Task: estimate the r2SCAN meta-GGA result for In2GaAs3 (Imm2).
Answer: calculated bandgap 0.2 eV

Q: What does LDA (VWN) give for orthorhombic FeCuSeTe (Pmm2, orthorhombic) (remark: doubtful)?
A: The density of electronic states g(E) within roughly 0.4 eV on either side of the Fermi level is 0.446 states/eV per atom.

Task: estimate the SevenNet-l3i5 (machine-learned potential) result for cubic PbTlBr3 (Pm-3m, cubic).
Answer: bulk modulus B 19 GPa

Q: What does r2SCAN meta-GGA give for K2TaNbO6 (R3m)?
A: The m_e* is 0.43 m_0.

Q: What does HSE06@PBE give for tetragonal NbTaO5 (I4mm, tetragonal)?
A: The calculated lowest direct bandgap is 3.146 eV.

Q: What does DFT (PBEsol) give for orthorhombic HfSc2SrO6 (Imm2, orthorhombic) ((001) plane strained biaxially by -0.75%)?
A: The longest Hf bond length in the first coordination shell is 2.079 Å and the strain component in the direction normal to (001) is 0.548 %.

Q: What does PBE+D3(BJ) give for rhombohedral ordered In1.5Ga0.5O3 (R32, rhombohedral)?
A: The m_e* is 0.17 m_0.

Task: estimate the r2SCAN meta-GGA result for InAlN2 (P3m1).
Answer: C33 351.3 GPa, C44 67.32 GPa, Poisson's ratio from the Hill-averaged bulk and shear moduli 0.291, empirically predicted hardness H_V 12.37 GPa, longitudinal sound velocity v_l (polycrystalline) 7.141 km/s and transverse acoustic velocity v_T in polycrystalline form 3.876 km/s

Q: What does PET-OMat-S (machine-learned potential) give for monoclinic SiZrO4 (P2_1/c, monoclinic) (under 3 GPa pressure)?
A: The volume per atom is 10 Å³/atom.
Experiment gives SiZrO4 (I41/amd) at ambient pressure a volume of 10.94 Å³/atom (diffraction).

Task: estimate the DFT (PBEsol) result for hexagonal titanium monoxide (P6_3/mmc, hexagonal).
Answer: density of electronic states g(E) within roughly 0.2 eV on either side of the Fermi level 0.400 states/eV per atom

Task: estimate the DFT (PBE) result for monoclinic TiSiC2 (Cm, monoclinic) (+1.6% (001) biaxial strain, out-of-plane dimension fixed).
Answer: orientationally averaged effective hole mass (harmonic average) 0.946 m_0, energy difference ΔE with respect to the unstrained lattice 7.753 meV per atom and avg. in-plane stress (+ = tension) 6.364 GPa

Q: What does HSE06 hybrid DFT give for rutile ZnF2 (P42/mnm)?
A: The calculated lowest direct bandgap is 6.070 eV.
Measurements on it find a band gap of 7.0 eV.

Task: estimate the DFT (PBEsol) result for monoclinic Sc3Li2NaN3Cl3 (Cm, monoclinic) ((010) plane strained biaxially by +2.4%).
Answer: calculated bandgap 3.4 eV

Task: estimate the PBE+D3(BJ) result for trigonal WSeTe (P-3m1, trigonal) (P-3m1 configuration, 25% heteroatomic pairs).
Answer: enthalpy of formation -0.3 eV/atom

Q: What does DFT (PBEsol) give for hexagonal AlSc5N6 (P-6m2, hexagonal)?
A: The calculated lowest direct bandgap is 1.389 eV.

Task: estimate the r2SCAN+D3(BJ) result for a 2D form of gallium telluride.
Answer: m_e* 0.27 m_0

Task: estimate the DFT-LDA result for hexagonal WSbCl (P-6m2, hexagonal).
Answer: density of electronic states g(E) within roughly 0.2 eV on either side of the Fermi level 0.744 states/eV per atom

Q: What does DFT (PBE) give for alpha′-Ag3In (Pm-3m) (+3% uniaxial strain along [001], other dimensions held)?
A: The ⟨v_F⟩ is 11.60 10⁵ m/s and the tension-positive uniaxial stress is 1.789 GPa.

Task: estimate the PET-OMAD-S (machine-learned potential) result for SnGe5Si2 (R3m) (+1.5% biaxial strain in the (0001) plane).
Answer: volume per atom 24 Å³/atom

Q: What does rev-vdW-DF2 give for rhombohedral NbSiCSn (R3m, rhombohedral)?
A: The calculated bandgap is 0.0 eV.

Task: estimate the DFT (PBEsol) result for trigonal MgSrLi2AsPO8 (P3, trigonal).
Answer: enthalpy of formation -2.4 eV/atom

Q: What does DFT (PBE) give for tetragonal Os2Ge3 (P-4c2, tetragonal) (remark: doubtful: it includes the strain energy of another functional's geometry)?
A: The enthalpy of formation is -0.1 eV/atom.

Q: What does r2SCAN meta-GGA give for rhombohedral ordered In0.8Al0.2N (R3m, rhombohedral)?
A: The m_e* is 0.05 m_0.

Task: estimate the PBE+D3 result for In2GaSeS3 (P3m1).
Answer: density of electronic states g(E) within roughly 0.2 eV on either side of the Fermi level 0.426 states/eV per atom